HSE06 run on MnTeI (Pmmn, No. 59) finished: calculated bandgap = 0.0 eV
GW (G0W0@r2SCAN) run on In2Te2Se (Cc) finished: calculated bandgap = 1.9 eV
HSE06 run on FrSbCl6 (C2/c, No. 15) finished: calculated bandgap = 3.4 eV
r2SCAN+rVV10 run on CsSbTe2 (P21/c, No. 14) finished: calculated bandgap = 1.0 eV
r2SCAN run on Ni5Zn2Si (I4/mmm, No. 139) finished: calculated bandgap = 0.0 eV
HSE06 run on La3YGe2C (Immm, No. 71) finished: calculated bandgap = 0.0 eV
HSE06 run on BaZnP14 (Pnma) finished: calculated bandgap = 1.8 eV
HSE06 run on RbBiMnSe3 (P21/m, No. 11) finished: calculated bandgap = 2.2 eV
HSE06 run on Rh8SnGe2 (Immm) finished: calculated bandgap = 0.0 eV
HSE06 run on Ni2Pt3 (R-3m, No. 166) finished: calculated bandgap = 0.0 eV
HSE06 run on La2AgPdO6 (P-1, No. 2) finished: calculated bandgap = 1.0 eV
HSE06 run on Cu2ZnO4 (I41/a) finished: calculated bandgap = 1.7 eV
HSE06 run on Y3Hf3TaN8 (R-3m, No. 166) finished: calculated bandgap = 0.0 eV
HSE06 run on Y2Ir2Ge (C2/c, No. 15) finished: calculated bandgap = 0.0 eV
r2SCAN+rVV10 run on ordered NpBr1.5Cl1.5 (P-6, No. 174) finished: calculated bandgap = 2.0 eV
r2SCAN run on K3SbO3 (P213) finished: calculated bandgap = 3.7 eV
HSE06 run on K2HfTeSe2 (Cmcm, No. 63) finished: calculated bandgap = 1.7 eV
HSE06 run on CoF3 (I4/mcm, No. 140) finished: calculated bandgap = 4.2 eV
GW (G0W0@r2SCAN) run on tetragonal ZrOS (P4/nmm) finished: calculated bandgap = 1.9 eV
HSE06 run on C6H6MnO6S (Pnma, No. 62) finished: calculated bandgap = 3.0 eV
r2SCAN run on CrSnS2 (R-3m) finished: calculated bandgap = 0.0 eV
HSE06 run on Sr2Sn2AsP (P4mm, No. 99) finished: calculated bandgap = 0.0 eV
r2SCAN run on Ag2Cr2SiS6 (C2/m, No. 12) finished: calculated bandgap = 1.7 eV
HSE06 run on NaAlP2S6 (Fdd2, No. 43) finished: calculated bandgap = 3.7 eV
HSE06 run on TlBaSrYCu2O7 (Pm) finished: calculated bandgap = 2.3 eV
HSE06 run on β-Bi5O7I finished: calculated bandgap = 3.8 eV [experimental value: Bi5O7I (orthorhombic, Ibca): band gap = 2.59 eV (powder, UV-Vis diffuse reflectance)]
r2SCAN run on Cs2SrAs2O7 (C2/c, No. 15) finished: calculated bandgap = 4.7 eV
HSE06 run on BiBO3 (R-3c, No. 167) finished: calculated bandgap = 3.7 eV
HSE06 run on Rb2HgGeO4 (I-4, No. 82) finished: calculated bandgap = 3.0 eV
HSE06 run on Rb4AsCl (I41/amd, No. 141) finished: calculated bandgap = 0.5 eV
HSE06 run on CsRb3Bi2O5 (Cm, No. 8) finished: calculated bandgap = 4.0 eV
r2SCAN run on TbPt2In (P63/mmc, No. 194) (remark: 4f levels left out) finished: calculated bandgap = 0.0 eV